{"compound": "Hf₃ZrS₂Se₆", "space_group": "P3m1", "method": "r2SCAN0", "calculated E_g (direct) [eV]": 2.663}
{"compound": "TaWTi₃C₅", "space_group": "R3m", "method": "PET-MAD-S 1.6 (machine-learned potential)", "remark": "without LO-TO splitting", "highest optical phonon frequency at Γ [1/cm]": 662}
{"compound": "Li₂HfF₆", "space_group": "P312", "method": "GGA-PBEsol", "V/N [Å³ per atom]": 11.5, "measured": "Li2HfF6 (P-31m): volume = 11.06 Å³/atom (293 K, diffraction)"}
{"compound": "Fe₅Co₂Ni", "space_group": "F222", "method": "r²SCAN", "remark": "doubtful: it includes the strain energy of another functional's geometry", "enthalpy of formation [eV per atom]": 0.04}
{"compound": "Cu₄Al", "space_group": "I4/m", "method": "LDA", "remark": "doubtful: it includes the strain energy of another functional's geometry", "enthalpy of formation [eV per atom]": -0.15}
{"compound": "BaScAgSe3", "space_group": "P21/m", "system": "-1.6% biaxial strain in the (001) plane", "method": "r²SCAN", "V/N [Å³ per atom]": 25.7}
{"compound": "Ga₄AlP₅", "space_group": "I-4m2", "system": "at 6 gigapascals", "method": "r²SCAN", "remark": "doubtful", "refractive index at 193 nm": 1.797}
{"compound": "Ti₂V₂C₃", "space_group": "R3m", "method": "MACE-MPA-0 (machine-learned potential)", "remark": "without LO-TO splitting", "highest optical phonon frequency at Γ [1/cm]": 650}
{"compound": "6H-Ba₄Ta₂O₉", "space_group": "P6₃/m", "method": "r²SCAN", "CBM effective mass [m0]": 0.96}
{"compound": "YCuSn₂S₄", "space_group": "P2/m", "method": "SevenNet-l3i5 (machine-learned potential)", "V/N [Å³ per atom]": 22.5}
{"compound": "NiN₄H₆O₄", "space_group": "C2/m", "method": "vdW-DF-cx", "remark": "doubtful", "hole conductivity effective mass (directional harmonic mean) [m0]": 6.155}
{"compound": "Fe₂Co₄AlIn", "space_group": "P4/nmm", "method": "r²SCAN", "V/N [Å³ per atom]": 12.2}
{"compound": "Ag₇Ni₃", "space_group": "C2/m", "method": "PET-OMat-S (machine-learned potential)", "enthalpy of formation [eV per atom]": 0.11}
{"compound": "IrNi₃Ag₆Al₂", "space_group": "P3m1", "method": "GGA-PBEsol", "enthalpy of formation [eV per atom]": 0.10}
{"compound": "Pb2HgS2Te", "space_group": "I-4m2", "method": "PET-OMat-S (machine-learned potential)", "V/N [Å³ per atom]": 36.4}
{"compound": "GeTe", "space_group": "Pm-3m", "method": "GGA-PBEsol", "V/N [Å³ per atom]": 23.2, "measured": "GeTe (Fm-3m): volume = 27.27 Å³/atom (diffraction)"}
{"compound": "MnPtCu2", "space_group": "P4/mmm", "system": "at 2.5 GPa", "method": "BEEF-vdW", "magnetization M [μB/atom]": 1.15}
{"compound": "CsSrH3", "space_group": "Pm-3m", "system": "+2% uniaxial strain along [001]", "method": "LDA", "elastic strain energy [meV per atom]": 1.277, "uniaxial stress σ (positive in tension) [GPa]": 0.987}
{"compound": "ReRh₅Ni₂", "space_group": "I4/mmm", "system": "at 8 gigapascals", "method": "mBEEF", "magnetization M [μB/atom]": 0.22}
{"compound": "Hf₂FeCoNi₂GaAl", "space_group": "Pmm2", "method": "r²SCAN", "density of states within about 0.2 eV of the Fermi energy [states/eV per atom]": 0.315, "spin polarization near E_F [%]": 82.93, "maximum spin magnetic moment on a single atom [μB]": 1.355}
{"compound": "C₂H₄S₂", "space_group": "Pna2₁", "system": "shear strain of +2.25% between the [010] and [100] directions", "method": "rVV10", "σ_shear [GPa]": 0.059}
{"compound": "Ta₄Mo₃", "space_group": "C2/m", "system": "(001) in-plane biaxial strain of -1%", "method": "r²SCAN", "lattice constant a [angstrom]": 10.23, "b lattice parameter [angstrom]": 3.193, "length of lattice vector c [angstrom]": 7.242, "mass density [g/cm^3]": 14.33, "⟨d_NN⟩ [angstrom]": 2.737, "shortest center-to-vertex distance in the Mo coordination polyhedron [angstrom]": 2.706}
{"compound": "BeFe₂Si", "space_group": "P4/mmm", "method": "vdW-DF2", "V/N [Å³ per atom]": 10.2}
{"compound": "bcc SF₆", "system": "at 6 gigapascals", "method": "HSE06+D3", "calculated E_g (direct) [eV]": 9.527}